DFT results

At the HSE level, Hf$_3$Si$_2$GeN$_8$ (Cm, No. 8) (at p = 10 GPa) shows a mean atomic volume of 10.5 Å3/atom. At the PET-OMat-S (machine-learned potential) level, ZnIrCa$_{2}$O$_{6}$ (#12) shows a mean atomic volume of 12.1 Å3/atom. As measured, SrZrO3 (Pnma) at ambient pressure has a volume of 13.79 Å³/atom (diffraction). At the rigid-ion Morse (force field) level, tetragonal perovskite strontium zirconate (at p = 12 GPa) shows a mean atomic volume of 13.3 Å3/atom. At the BLYP level, AlSiSb (P-3m1, No. 164) shows a mean atomic volume of 28.5 Å3/atom. At the PET-OMat-S (machine-learned potential) level, Fe$_3$Ru$_4$Si (I4/mmm, No. 139) shows a mean atomic volume of 12.9 Å3/atom. At the r²SCAN+D3(BJ) level, alpha-O (C2/m) (started as C2/m) shows a mean atomic volume of 17.4 Å3/atom. At the SG4 level, Ti3Fe2Pd (P4/mmm) shows a mean atomic volume of 13.4 Å3/atom. In the lab, CoSe2 (Pa-3) at ambient pressure shows a volume of 16.76 Å³/atom (diffraction). At the HSE level, cobalt diselenide (C2/m, No. 12) (at p = 3 GPa) shows a mean atomic volume of 16.4 Å3/atom. Experiment gives CH4N2O (P-421m) at ambient pressure a volume of 9.11 Å³/atom (293 K, diffraction). According to MACE-MPA-0+D3(BJ) (machine-learned potential), tetragonal urea (CH$_4$N$_2$O) (at p = 1 GPa) has a mean atomic volume of 9.0 Å3/atom. According to GGA-PBEsol, Ru4NiCu3Al8 (Amm2) has a mean atomic volume of 12.9 Å3/atom. At the r²SCAN level, WMo$_2$SiN$_2$ (P4mm, No. 99) shows a mean atomic volume of 11.8 Å3/atom. At the GGA-PBEsol level, PbCd$_4$Se$_5$ (R3m, No. 160) shows a mean atomic volume of 30.1 Å3/atom. At the r²SCAN level, SiC$_2$N$_4$ (Pn-3m, No. 224) (biaxial ε$_∥$ = +2.4%, (111) plane) shows a mean atomic volume of 19.9 Å3/atom. According to r²SCAN, TiNb2PtCu6 (P4mm) has a mean atomic volume of 13.7 Å3/atom. According to EAM (force field), NiCu$_4$Al$_2$ (I4mm, No. 107) (remark: doubtful: it relaxed to a cell whose proportions differ from the given one's by over 8%) has a mean atomic volume of 13.4 Å3/atom. According to GGA-PBEsol, Pt$_7$Al (Fm-3m, No. 225) (at p = 4 GPa) has a mean atomic volume of 14.6 Å3/atom. At the r²SCAN level, potassium cyanamide (C2/m, No. 12) shows a mean atomic volume of 17.9 Å3/atom. According to r²SCAN, BaPb$_2$ (P-3m1, No. 164) has a mean atomic volume of 38.0 Å3/atom. According to HISS+SOC, LaPdSi$_2$ (Cmcm, No. 63) (biaxial ε$_∥$ = +2.25%, (001) plane) has a mean atomic volume of 19.9 Å3/atom. As measured, AgAlSe2 (I-42d) has a volume of 23.83 Å³/atom (diffraction). According to PET-OMat-S (machine-learned potential), silver aluminum selenide (Cm, No. 8) has a mean atomic volume of 26.0 Å3/atom. According to r²SCAN+D3(BJ), P$_2$Se$_3$S (Cm, No. 8) has a mean atomic volume of 23.0 Å3/atom. According to r²SCAN+D4, C$_7$Br$_9$N (Fdd2, No. 43) has a mean atomic volume of 23.7 Å3/atom. At the GGA-PBEsol level, Rb2NbCl6 (Fm-3m) shows a mean atomic volume of 27.2 Å3/atom. At the optB88-vdW level, scheelite strontium tungstate (uniaxial [110] strain of -3%) shows a mean atomic volume of 14.8 Å3/atom.